Simulation summary

We ran G₀W₀@HSE06 on Sb2Te2S (R-3m) (start: HSE06) and found that its min. E_g^dir (G0W0, HSE06 start) is 0.22 eV and its minimum direct gap minus fundamental gap (G0W0 on HSE06) is 0.00 eV.
We ran G₀W₀@HSE06 on beta-silver metavanadate (#8) (start: HSE06) and found that its min. E_g^dir (G0W0, HSE06 start) is 3.05 eV and its minimum direct gap minus fundamental gap (G0W0 on HSE06) is 0.02 eV.
When the cadmium indium oxide Cd₂In₂O₅ (#160) (start: HSE06) is calculated with G₀W₀@HSE06, the min. E_g^dir (G0W0, HSE06 start) is 2.23 eV and the minimum direct gap minus fundamental gap (G0W0 on HSE06) is 0.00 eV.
We ran G₀W₀@HSE06 on Ge2As2Te5 (P-3m1) (start: HSE06) and found that its min. E_g^dir (G0W0, HSE06 start) is 0.64 eV and its minimum direct gap minus fundamental gap (G0W0 on HSE06) is 0.12 eV.
When the magnesium mercury telluride MgHg₂Te₃ (#9) (start: HSE06) is calculated with G₀W₀@HSE06, the min. E_g^dir (G0W0, HSE06 start) is 1.38 eV and the minimum direct gap minus fundamental gap (G0W0 on HSE06) is 0.00 eV.
When Ag₂ZrTeO₆ (#148) (start: HSE06) is calculated with G₀W₀@HSE06, the min. E_g^dir (G0W0, HSE06 start) is 4.36 eV and the minimum direct gap minus fundamental gap (G0W0 on HSE06) is 0.11 eV.
When Y2CS (R-3m) (start: HSE06) is calculated with G₀W₀@HSE06, the min. E_g^dir (G0W0, HSE06 start) is 0.89 eV and the minimum direct gap minus fundamental gap (G0W0 on HSE06) is 0.26 eV.
When ZrNBr (Pmmn) (start: HSE06) is calculated with G₀W₀@HSE06, the min. E_g^dir (G0W0, HSE06 start) is 3.42 eV and the minimum direct gap minus fundamental gap (G0W0 on HSE06) is 0.00 eV.
We ran G₀W₀@HSE06 on the praseodymium indium telluride PrInTe₂ (#166) (start: HSE06) (remark: 4f levels left out) and found that its min. E_g^dir (G0W0, HSE06 start) is 1.71 eV and its minimum direct gap minus fundamental gap (G0W0 on HSE06) is 1.07 eV.
When SnS (orthorhombic layered, Pnma) is measured, the smallest direct gap is 1.33 eV (single crystal, 300 K, spectroscopic ellipsometry). We ran G₀W₀@HSE06 on TlI-type tin monosulfide (start: HSE06) and found that its min. E_g^dir (G0W0, HSE06 start) is 1.02 eV and its minimum direct gap minus fundamental gap (G0W0 on HSE06) is 0.50 eV.
When stannite Cu₂CdSiTe₄ (#121) (start: HSE06) is calculated with G₀W₀@HSE06, the min. E_g^dir (G0W0, HSE06 start) is 1.35 eV and the minimum direct gap minus fundamental gap (G0W0 on HSE06) is 0.00 eV.
We ran G₀W₀@HSE06 on In2SnTe (I-42d) (start: HSE06) and found that its min. E_g^dir (G0W0, HSE06 start) is 0.23 eV and its minimum direct gap minus fundamental gap (G0W0 on HSE06) is 0.00 eV.
We ran G₀W₀@HSE06 on the strontium calcium germanide SrCaGe (#62) (start: HSE06) and found that its min. E_g^dir (G0W0, HSE06 start) is 1.11 eV and its minimum direct gap minus fundamental gap (G0W0 on HSE06) is 0.02 eV.
We ran G₀W₀@HSE06 on the cesium gold tin sulfide Cs₂Au₂SnS₄ (#70) (start: HSE06) and found that its min. E_g^dir (G0W0, HSE06 start) is 3.93 eV and its minimum direct gap minus fundamental gap (G0W0 on HSE06) is 0.14 eV.
We ran G₀W₀@HSE06 on Au₂SiO₃ (#19) (start: HSE06) and found that its min. E_g^dir (G0W0, HSE06 start) is 2.82 eV and its minimum direct gap minus fundamental gap (G0W0 on HSE06) is 0.49 eV.
In the lab, LaSbOSe2 (P4/nmm) shows a band gap of 1.0 eV (powder, diffuse reflectance). When LaSbOSe₂ (#11) (start: HSE06) is calculated with G₀W₀@HSE06, the min. E_g^dir (G0W0, HSE06 start) is 0.41 eV and the minimum direct gap minus fundamental gap (G0W0 on HSE06) is 0.00 eV.
We ran G₀W₀@HSE06 on the mercury cadmium selenide Hg₂CdSe₃ (#9) (start: HSE06) and found that its min. E_g^dir (G0W0, HSE06 start) is 0.47 eV and its minimum direct gap minus fundamental gap (G0W0 on HSE06) is 0.00 eV.